Computed values

1. thallium bismuth chloride TlBiCl6 (#149): HSE06+D3 lowest zone-centre optic mode frequency (negative when imaginary) 36.53 cm^-1
2. rubidium potassium sodium phosphide RbK3Na2P2 (#156), lattice parameters set to RbK3Na2As2 values: r2SCAN (remark: without LO-TO splitting) highest optical phonon frequency at Γ 176 cm^-1
3. Ba2BiBr (C2/m): r2SCAN D_calc 5.356 g/cc, ⟨dNN⟩ 3.496 Å, average distance from Bi to its 6 nearest neighbors 3.466 Å
4. AlB2N3 (P3m1), +1% uniaxial strain along [11-20], other dimensions held: optPBE-vdW calculated band-gap energy 3.27 eV
5. manganese disilicide (#140): r2SCAN+rVV10 density of states N(E) averaged over approximately EF ± 0.2 eV 0.507 states/eV per atom
6. silver lead bromide AgPbBr3 (#6), (001)-plane biaxial strain: +2.4%: PBEsol volume 36.1 Å³/atom
7. ScZn3 intermetallic (#194): r2SCAN formation enthalpy -0.33 eV atom⁻¹
8. Mg4Na2Cs2As3P (#107), pressurized to 4 GPa: HSE12s calculated band-gap energy 1.63 eV
9. Ba3SrSn2S8 (C2): PBEsol direction-averaged hole mass mh (harmonic mean) 0.835 m_e, Hill shear modulus 16.18 GPa, VRH Young's modulus 41.59 GPa, highest Gamma-point phonon wavenumber of the calculated cell 344.6 cm^-1, enthalpy of mixing ΔH_mix from the Ama2 end members Sr2SnS4 and Ba2SnS4 -1.661 meV/atom, Poisson's ratio νH in the Hill approximation 0.285
10. wurtzite beryllium oxide, shear strain of +4.5% between the [1-100] and [11-20] directions: r2SCAN (remark: without LO-TO splitting) highest optical phonon frequency at Γ 898 cm^-1 [expt.: unstrained BeO (bromellite, P63mc): highest zone-centre phonon = 1097 cm⁻¹ (Raman)]
11. IrCuAl4 intermetallic (#166): HSE06 volume 16.5 Å³/atom
12. potassium thiogallate (#140): PBEsol elastic-constant Debye temperature TD 285.7 K
13. Ge3Sn (#160): OFR2 (remark: doubtful: it includes the strain energy of another functional's geometry) formation enthalpy 0.05 eV atom⁻¹
14. lanthanum cobalt boride LaCo2B2 (#139), pressurized to 6 GPa: r2SCAN ab-plane electron-phonon resistivity at 300 K 23.87 μΩ-cm, e-ph resistivity at 300 K (I ∥ c) 15.50 μΩ-cm, total EPC strength λ 0.325, 300 K electron mean free path 7.651 nm [expt.: LaCo2B2 (I4/mmm) at ambient pressure: resistivity = 70 μΩ cm (polycrystal, 300 K, DC four-probe)]
15. magnesium cadmium zinc oxide MgCd2Zn3O6 (#156): PBEsol (remark: without LO-TO splitting) highest optical phonon frequency at Γ 582 cm^-1
16. titanium vanadium arsenide TiVAs (#129): PBEsol volume 15.4 Å³/atom